First-principles data

compound  space group  system  method  remark  result  experimental value
YTlS2  R-3m  -  DFT-PBEsol  -  Voigt–Reuss–Hill shear modulus 29.41 GPa; Young's modulus E in the Hill approximation 74.12 GPa; elastic stiffness c11 92.36 GPa; elastic stiffness c12 26.57 GPa; elastic stiffness c13 33.90 GPa  -
TaNbC₂  No. 123  -  PET-MAD-S 1.6 (machine-learned potential)  -  Voigt–Reuss–Hill shear modulus 134.1 GPa; Young's modulus E in the Hill approximation 337.9 GPa; elastic stiffness c11 401.8 GPa; elastic stiffness c12 231.8 GPa; elastic stiffness c13 67.74 GPa; elastic stiffness c33 574.8 GPa  -
Sr  Fm-3m  -  DFT-r2SCAN  -  Voigt–Reuss–Hill shear modulus 5.97 GPa; Young's modulus E in the Hill approximation 15.38 GPa; elastic stiffness c11 15.26 GPa; elastic stiffness c12 10.61 GPa; elastic stiffness c44 10.98 GPa; Poisson's ratio (Voigt–Reuss–Hill average) 0.289  shear modulus 6.08 GPa, Young's modulus 15.7 GPa (α (A1), 298 K), C11 17 GPa (from measured phonon spectra), C12 12.04 GPa (from measured phonon spectra), C44 9.9 GPa (from measured phonon spectra), Poisson's ratio 0.284
cadmium telluride (CdTe)  -  -  DFT-PBEsol  -  Voigt–Reuss–Hill shear modulus 13.89 GPa; Young's modulus E in the Hill approximation 37.48 GPa; elastic stiffness c11 52.60 GPa; elastic stiffness c12 35.92 GPa; elastic stiffness c44 19.55 GPa; Poisson's ratio (Voigt–Reuss–Hill average) 0.349  shear modulus 14 GPa (polycrystal, 298 K), Young's modulus 37.3 GPa, C11 53.5 GPa (300 K), C12 36.8 GPa (298 K), C44 20.61 GPa (zinc blende, 77 K), Poisson's ratio 0.41 (zincblende)
Sr₃CaS₄  No. 221  -  PET-MAD-S 1.6 (machine-learned potential)  -  Voigt–Reuss–Hill shear modulus 36.16 GPa; Young's modulus E in the Hill approximation 88.87 GPa; highest Γ-point phonon frequency of the simulation cell 230.4 1/cm; SrS–CaS mixing energy (Fm3̄m endmembers as reference) 20.86 meV atom⁻¹; Poisson's ratio (Voigt–Reuss–Hill average) 0.229; polycrystalline P-wave velocity 5.530 km s⁻¹  -
L12 Ni3Ge  Pm-3m  -  DFT-PBEsol  -  Voigt–Reuss–Hill shear modulus 98.51 GPa; Young's modulus E in the Hill approximation 256.8 GPa; elastic stiffness c11 313.9 GPa; elastic stiffness c12 169.2 GPa; elastic stiffness c44 121.2 GPa; Poisson's ratio (Voigt–Reuss–Hill average) 0.303  C11 263 GPa (L12), C12 143 GPa (single crystal), C44 103 GPa (single crystal)
SrZn₂As₂  No. 164  -  DFT-PBE  -  Voigt–Reuss–Hill shear modulus 32.19 GPa; Young's modulus E in the Hill approximation 80.69 GPa; elastic stiffness c11 110.5 GPa; elastic stiffness c12 28.15 GPa; elastic stiffness c13 28.84 GPa  -
rock-salt cesium fluoride  No. 225  -  PET-OMAD-S (machine-learned potential)  -  Voigt–Reuss–Hill shear modulus 11.07 GPa; Young's modulus E in the Hill approximation 29.07 GPa; elastic stiffness c11 47.89 GPa; elastic stiffness c12 14.83 GPa; elastic stiffness c44 8.42 GPa; Poisson's ratio (Voigt–Reuss–Hill average) 0.313  shear modulus 9.61 GPa (NaCl structure, polycrystal, 298 K, Voigt-Reuss-Hill average of single-crystal constants, from single-crystal elastic constants), Young's modulus 25.41 GPa (NaCl structure, polycrystal, 298 K, Voigt-Reuss-Hill average of single-crystal constants, from single-crystal elastic constants), C11 44.06 GPa (NaCl structure, single crystal, 298 K, adiabatic, ultrasonic), C12 13.8 GPa (NaCl structure, single crystal, 298 K, adiabatic, ultrasonic), C44 7.03 GPa (NaCl structure, single crystal, 298 K, adiabatic, ultrasonic), Poisson's ratio 0.318 (Voigt-Reuss-Hill average of Haussühl's measured elastic constants)
NaCl-type barium sulfide  -  (110) biaxial strain, ε = -1.6%  DFT-PBEsol  -  Voigt–Reuss–Hill shear modulus 27.25 GPa; Young's modulus E in the Hill approximation 69.34 GPa; strain energy per atom 5.015 meV atom⁻¹; direction-averaged in-plane stress σ_ip (positive for tension) -1.480 GPa; Poisson's ratio (Voigt–Reuss–Hill average) 0.272  -
iridium (Ir)  -  -  PET-OMAD-S (machine-learned potential)  -  Voigt–Reuss–Hill shear modulus 260.1 GPa; Young's modulus E in the Hill approximation 637.1 GPa; elastic stiffness c11 675.3 GPa; elastic stiffness c12 240.9 GPa; elastic stiffness c44 293.4 GPa; highest Γ-point phonon frequency of the simulation cell 186.3 1/cm  shear modulus 220.6 GPa, Young's modulus 517 GPa (polycrystal, annealed), C11 580 GPa (single crystal, 300 K), C12 242 GPa (single crystal, 300 K), C44 256 GPa (single crystal, 300 K)
ScAlN₂  No. 12  -  PET-OMAD-S (machine-learned potential)  -  Voigt–Reuss–Hill shear modulus 81.88 GPa; Young's modulus E in the Hill approximation 213.3 GPa; highest Γ-point phonon frequency of the simulation cell 697.3 1/cm; Poisson's ratio (Voigt–Reuss–Hill average) 0.302; polycrystalline P-wave velocity 8.929 km s⁻¹; transverse wave speed c_T in a polycrystalline solid 4.753 km s⁻¹  -
B3 beryllium telluride  -  -  DFT-PBEsol  -  Voigt–Reuss–Hill shear modulus 40.69 GPa; Young's modulus E in the Hill approximation 99.66 GPa; elastic stiffness c11 99.95 GPa; elastic stiffness c12 40.49 GPa; elastic stiffness c44 50.21 GPa; highest Γ-point phonon frequency of the simulation cell 542.4 1/cm  BeTe (F-43m): C11 89 GPa (film, Raman frequencies of folded acoustic phonons)
Heusler HfNi₂Sn  -  -  DFT-PBEsol  doubtful: differences from other cells or methods may come from unequal k-meshes, smearings or other settings  Voigt–Reuss–Hill shear modulus 55.27 GPa; Young's modulus E in the Hill approximation 149.8 GPa; elastic stiffness c11 212.3 GPa; elastic stiffness c12 152.4 GPa; elastic stiffness c44 83.24 GPa  -
TiSiC2  R3m  +0.75% biaxial strain in the (0001) plane  DFT-PBEsol  -  Voigt–Reuss–Hill shear modulus 68.20 GPa; Young's modulus E in the Hill approximation 181.8 GPa; elastic stiffness c11 335.8 GPa; elastic stiffness c12 104.1 GPa; elastic stiffness c13 98.96 GPa  -
Ca3NSb  Pm-3m  -  PET-OMAD-S (machine-learned potential)  -  Voigt–Reuss–Hill shear modulus 53.60 GPa; Young's modulus E in the Hill approximation 124.0 GPa; elastic stiffness c11 131.6 GPa; elastic stiffness c12 24.61 GPa; elastic stiffness c44 53.68 GPa; Poisson's ratio (Voigt–Reuss–Hill average) 0.157  -
Al3InP4  P-43m  -  DFT-PBEsol  -  Voigt–Reuss–Hill shear modulus 41.54 GPa; Young's modulus E in the Hill approximation 106.5 GPa; highest Γ-point phonon frequency of the simulation cell 423.1 1/cm; InP–AlP mixing energy (F4̄3m endmembers as reference) 8.553 meV atom⁻¹; Poisson's ratio (Voigt–Reuss–Hill average) 0.282; H_V (empirical estimate) 6.273 GPa  -